Simulation summary

cubic perovskite NdCoO3 (Pm-3m) was studied in GGA-PBE (remark: doubtful), where its total magnetic moment per atom equals 0.29 μ_B/atom.
Within PBE+D3(BJ), NbVSe4 (P-6m2) is found to have a total magnetic moment per atom of 0.17 μ_B/atom.
Within GGA-PBE, NiTi2 (Fm-3m) (in the unit cell of NiCu2) is found to have a total magnetic moment per atom of 0.00 μ_B/atom.
Within RPBE, O3PbRu (Pm-3m) (P = 5 GPa) is found to have a total magnetic moment per atom of 0.33 μ_B/atom.
Within PBE+U, Al6CuGd2Hg (P4mm) is found to have a total magnetic moment per atom of 0.00 μ_B/atom.
Within LDA, Fe9NiPt2 (P4/mmm) is found to have a total magnetic moment per atom of 2.10 μ_B/atom.
S7SeVW3 (P3m1) (+2% equibiaxial strain in (0001)) was studied in GGA-PBE, where its total magnetic moment per atom equals 0.07 μ_B/atom.
fluorite O2Pr (Fm-3m) (P = 4 GPa) was studied in LDA, where its total magnetic moment per atom equals 0.33 μ_B/atom.
As measured, unstrained Co (cubic, Fm-3m) has a saturation moment per atom of 1.745 μB (0 K, absolute saturation). Within GGA-PBE, fcc Co (+0.5% axial strain in the [111] direction) is found to have a total magnetic moment per atom of 1.67 μ_B/atom.
In the lab, MnNi2Sb (Fm-3m) shows a saturation moment per atom of 0.925 μB (low-temperature magnetization). Within LDA, Heusler MnNi2Sb is found to have a total magnetic moment per atom of 0.98 μ_B/atom.
Co2Nb2O9Sr (Cmc2_1) was studied in PBE+U, where its total magnetic moment per atom equals 0.00 μ_B/atom.
ordered Hf0.5Ti0.5VO4 (P2) (P = 1.5 GPa) was studied in r²SCAN, where its total magnetic moment per atom equals 0.17 μ_B/atom.
Within RPBE, Mn2Rh2SbIn3 (Pm) is found to have a total magnetic moment per atom of 0.00 μ_B/atom.
As4BaFe4Rb (Cmmm) was studied in GGA-PBE, where its total magnetic moment per atom equals 0.19 μ_B/atom.
Mn2FePtNi12 (Pmmm) was studied in PW91, where its total magnetic moment per atom equals 1.03 μ_B/atom.
MgZn4CoO6 (P3m1) was studied in RPBE (remark: not the ground state), where its total magnetic moment per atom equals 0.25 μ_B/atom.
Within GGA-PBE, Fe2Ni9Pt (P4/mmm) is found to have a total magnetic moment per atom of 0.98 μ_B/atom.
Mo3Fe2B (P4132) was studied in GGA-PBE, where its total magnetic moment per atom equals 0.67 μ_B/atom.
O4TiV (I-4m2) was studied in GGA-PBE, where its total magnetic moment per atom equals 0.16 μ_B/atom.
Ba2NbO6Ru (P4/mmm) (uniaxial ε_[110] = +3%, ε_⊥ = 0) was studied in HSE03, where its total magnetic moment per atom equals 0.11 μ_B/atom.
Within GGA-PBEsol, Fe9PtNi2 (P4/mmm) is found to have a total magnetic moment per atom of 2.11 μ_B/atom.
Within LDA, S2Te2VW (P-6m2) is found to have a total magnetic moment per atom of 0.08 μ_B/atom.
Within GGA-PBE, Co2FeNi (P4/mmm) (-1% axial strain in the [100] direction) is found to have a total magnetic moment per atom of 1.53 μ_B/atom.
Ca2HfMnBi4 (P-4m2) (+1.5% biaxial strain in the (001) plane) was studied in GGA-PBEsol, where its total magnetic moment per atom equals 0.38 μ_B/atom.
S4VW (P-3m1) was studied in PBE+D3(BJ), where its total magnetic moment per atom equals 0.13 μ_B/atom.
Within r²SCAN, O8Ti3V (Cm) (+1% equibiaxial strain in (001)) is found to have a total magnetic moment per atom of 0.08 μ_B/atom.
HfTi2VO8 (Cmmm) (+0.8% biaxial strain in the (010) plane) was studied in LDA, where its total magnetic moment per atom equals 0.08 μ_B/atom.
Within GGA-PBE, CoKO2 (I-4) (-1.5% equibiaxial strain in (001)) is found to have a total magnetic moment per atom of 0.00 μ_B/atom.
Within r²SCAN, AgCu3F12Mn2 (Cmmm) is found to have a total magnetic moment per atom of 0.33 μ_B/atom.
AsCrO4 (Cmcm) was studied in GGA-PBEsol (remark: not the ground state), where its total magnetic moment per atom equals 0.50 μ_B/atom.
Experiment gives CoFe (Pm-3m) a saturation moment per atom of 2.4 μB (nearly complete atomic order). CsCl-type CoFe was studied in r²SCAN, where its total magnetic moment per atom equals 2.41 μ_B/atom.
trirutile CrF6Li2 was studied in PBE+U, where its total magnetic moment per atom equals 0.22 μ_B/atom.